Simulation summary

r²SCAN+rVV10 gives zinc blende Al0.83Sc0.17N with compensating vacancies on 2.08% of the cation sites and compensating vacancies on 2.08% of the N sites (stress-free, one quasi-random Al39Sc8N47 cell) a lattice constant a of 4.451 Å. DFT (r2SCAN) predicts that GaN, layered hexagonal, buckling suppressed by constraint, Lu dopant on 8.33% of cation sites (clamped to the wurtzite phase's (0001) plane at +3% biaxial strain, one quasi-random Ga44Lu4N48 cell) (remark: not checked against measurements) has a lattice constant a of 3.325 Å and a lattice constant c of 4.807 Å. DFT (LDA) predicts that polar orthorhombic (Pca21) ZrO2 with Ce on 6.25% of the cation sites ((001) film at 0% biaxial strain, one quasi-random Zr30Ce2O64 cell) (remark: not checked against measurements) has a lattice constant a of 5.229 Å, a lattice constant b of 5.043 Å and a lattice constant c of 5.059 Å. DFT (LDA) predicts that the polar o-phase of Hf0.5Zr0.5O2 (Pca2_1) with Si substituting 3.12% of the cations and 1.56% of the O sites left vacant without charge compensation (stress-free, one quasi-random Zr16Hf15SiO63 cell) (remark: not checked against measurements) has a lattice constant a of 5.200 Å, a lattice constant b of 4.986 Å and a lattice constant c of 5.019 Å. DFT (r2SCAN) predicts that wurtzite AlN alloyed with In at 41.7% of the cation sites (stress-free, one quasi-random Al28In20N48 cell) (remark: not checked against measurements) has a lattice constant a of 3.283 Å and a lattice constant c of 5.298 Å. DFT-PBEsol gives wurtzite AlN with Gd on 8.33% of the cation sites ((0001) film at -2% biaxial strain, one quasi-random Al44Gd4N48 cell) (remark: not checked against measurements) a lattice constant a of 3.113 Å and a lattice constant c of 5.112 Å. DFT (LDA) gives Sr4Zr3O10 in the Ruddlesden-Popper structure (stress-free, space group P21/c, the ideal Ruddlesden-Popper cell's axes a ≤ b) (remark: this method missed its lab check; the Ruddlesden-Popper cell can't hold tilts that may lower it) a lattice constant a of 4.065 Å, a lattice constant b of 4.065 Å, a lattice constant c of 28.714 Å and a volume per formula unit of 237.26 Å³. DFT-PBEsol predicts that zinc blende Ga0.75Sc0.25N with Gd on 8.33% of the cation sites (stress-free, one quasi-random Ga32Sc12Gd4N48 cell) (remark: not checked against measurements) has a lattice constant a of 4.650 Å. DFT (LDA) gives orthorhombic Pca2_1 Hf0.5Zr0.5O2 with Y and Ce on 6.25% and 3.12% of the cation sites and compensating V_O on 1.56% of the O sites (stress-free, one quasi-random Zr15Hf14Y2CeO63 cell) a lattice constant a of 5.211 Å, a lattice constant b of 5.026 Å and a lattice constant c of 5.054 Å. r²SCAN+rVV10 gives wurtzite Al0.83Sc0.17N alloyed with La at 4.17% of the cation sites (stress-free, one quasi-random Al38Sc8La2N48 cell) (remark: not checked against measurements) a lattice constant a of 3.212 Å and a lattice constant c of 5.068 Å. DFT-PBEsol predicts that lithium- and titanium-codoped wurtzite GaN, with 4.17% and 8.33% of cation sites occupied, respectively (stress-free, one quasi-random Ga42Ti4Li2N48 cell) (remark: not checked against measurements) has a lattice constant a of 3.193 Å and a lattice constant c of 5.180 Å. DFT (LDA) predicts that AlN, layered hexagonal, buckling suppressed by constraint, cation-site dopants Zn (16.7%) and Ti (16.7%) (stress-free, one quasi-random Al32Zn8Ti8N48 cell) (remark: not checked against measurements) has a lattice constant a of 3.322 Å and a lattice constant c of 4.196 Å. DFT (LDA) gives sphalerite-structure Ga0.75Sc0.25N:In (16.7 at.% of cations) (stress-free, one quasi-random Ga28Sc12In8N48 cell) (remark: not checked against measurements) a lattice constant a of 4.621 Å. r²SCAN+rVV10 gives rock salt ZnO with Na on 25% of the cation sites and Ga on 25% of the cation sites (stress-free, one quasi-random Zn24Na12Ga12O48 cell) (remark: not checked against measurements) a lattice constant a of 4.290 Å. DFT (r2SCAN) predicts that h-BN-like Zn0.67Mg0.33O with 2.08% Ti and 2.08% compensating vacancies on the cation sublattice, constrained to be planar (stress-free, one quasi-random Zn30Mg16TiO48 cell) (remark: not checked against measurements) has a lattice constant a of 3.449 Å and a lattice constant c of 4.344 Å. DFT-PBEsol gives Ruddlesden-Popper Ba3Sn2O7 (stress-free, space group I4/mmm, the ideal Ruddlesden-Popper cell's axes a ≤ b) a lattice constant a of 4.140 Å, a lattice constant b of 4.140 Å, a lattice constant c of 21.391 Å and a volume per formula unit of 183.35 Å³. DFT (r2SCAN) gives layer-ordered In-substituted AlN (layered hexagonal, no buckling allowed, 16.7 cation% In in total, all in alternate basal planes) (stress-free, Al40In8N48 cell) (remark: not checked against measurements) a lattice constant a of 3.366 Å and a lattice constant c of 4.334 Å. DFT (r2SCAN) predicts that polar orthorhombic ZrO2 (No. 29) with 3.12% of the anions replaced by N and 1.56% of the O sites vacant to balance charge ((001) film at +2% biaxial strain, Zr32O61N2 cell) (remark: not checked against measurements) has a lattice constant a of 5.387 Å, a lattice constant b of 5.176 Å and a lattice constant c of 5.059 Å. DFT (r2SCAN) predicts that Mg3TiNi2 (#227) has a lattice constant a of 11.561 Å. Experimentally, it has a = 11.618 Å (X-ray powder diffraction). DFT (r2SCAN) gives PbNbS2 (#194) a lattice constant a of 3.380 Å and a lattice constant c of 17.842 Å. r²SCAN+rVV10 predicts that Al-doped anatase TiO2 with 4 Al substituting for Ti and 2 oxygen vacancies per 12 formula units (lowest arrangement found, stress-free, space group C2/c, the ideal anatase cell's axes a ≤ b) (remark: not checked against measurements) has a lattice constant a of 3.484 Å, a lattice constant b of 3.831 Å, a lattice constant c of 9.928 Å, a volume per formula unit of 32.88 Å³ and a largest deviation of a cell angle from 90° of 7.0 degrees. DFT (r2SCAN) gives NbNiAs2 (#62) (axes b < a < c) a lattice constant a of 5.610 Å, a lattice constant b of 3.501 Å and a lattice constant c of 12.577 Å. As measured, it has a = 5.624, b = 3.51, c = 12.496 Å (diffraction, on the paper's own axes). DFT-PBEsol predicts that lithium- and niobium-codoped wurtzite GaN, with 16.7% and 16.7% of cation sites occupied, respectively (stress-free, one quasi-random Ga32Li8Nb8N48 cell) (remark: not checked against measurements) has a lattice constant a of 3.259 Å and a lattice constant c of 5.132 Å. r²SCAN+rVV10 predicts that P6_3mc AlN ((0001) film at +1% biaxial strain) (remark: not checked against measurements) has a lattice constant a of 3.135 Å and a lattice constant c of 4.944 Å.